O8 Ti3 W1 (space group Cmmm, #65)
functional: PBE
magnetic moment: 0.1 μB/atom

I1 N2 P1 Ta2 (space group Pc, #7)
functional: SevenNet-0 (machine-learned potential)
remark: doubtful: it includes the strain energy of another functional's geometry
formation energy: -0.6 eV/atom

Ba3CaV2O9 (space group P63/mmc)
functional: r2SCAN
magnetic moment: 0.0 μB/atom

NaBiS2 (space group R-3m), +1.6% biaxial strain in the (0001) plane
functional: PET-MAD-S 1.6 (machine-learned potential)
energy relative to the unstrained cell: 3.500 meV/atom
mean in-plane stress, positive in tension: 1.433 GPa

Sc2TaBiN4 (space group P-6m2)
functional: PBE
volume: 12 Å³/atom

Al1 Ga5 N6 (space group R3, #146), -1.6% uniaxial strain parallel to [0001]
functional: MACE-MPA-0 (machine-learned potential)
energy relative to the unstrained cell: 3.056 meV/atom
uniaxial stress, positive in tension: -5.272 GPa

Au1 Ga1 Se2 (space group P4/nmm, #129)
functional: PBEsol
density of states within about 0.2 eV of the Fermi level: 0.264 states/eV per atom

Cd1 Hg1 Te3 Zn1 (space group Imm2, #44), +3% biaxial strain parallel to (001)
functional: r2SCAN
lattice constant a: 4.655 Å
lattice constant b: 4.664 Å
lattice constant c: 18.59 Å
density: 6.262 g/cm³
mean distance to the nearest neighbour: 2.774 Å
shortest distance from Te to its first shell of neighbours: 2.703 Å

SrSc2SnO6 (space group R32)
functional: PBEsol
formation energy: -2.8 eV/atom

C10 Hf1 Si8 Ta1 (space group Cm, #8)
functional: LAK
density of states within about 0.4 eV of the Fermi level: 0.125 states/eV per atom

As1 Mg1 Na1 (space group P4/nmm, #129), -1.5% uniaxial strain parallel to [100]
functional: PET-OMat-S+D3(BJ) (machine-learned potential)
volume: 22 Å³/atom
measured: unstrained As1 Mg1 Na1 (P4/nmm): volume = 23.26 Å³/atom (diffraction)

Ti5C2N3 (space group I4/mmm), on the lattice of Hf5C2N3
functional: PBEsol
density of states within about 0.2 eV of the Fermi level: 0.468 states/eV per atom

ordered Ge0.5Si0.5O2 (space group P-421m, #113), +1.2% biaxial strain parallel to (100)
functional: PBEsol
hole mass (harmonic mean over directions): 1.300 m_e
mean in-plane stress, positive in tension: 5.739 GPa

m-lithium metazirconate
functional: MACE-MPA-0 (machine-learned potential)
volume: 10 Å³/atom

Nb1 O4 V1 (space group I-4m2, #119), spin-restricted
functional: PBEsol
density of states within about 0.4 eV of the Fermi level: 0.462 states/eV per atom

Be1 Cd2 Hg1 S4 (space group Pm, #6)
functional: revPBE
electron effective mass: 0.16 m_e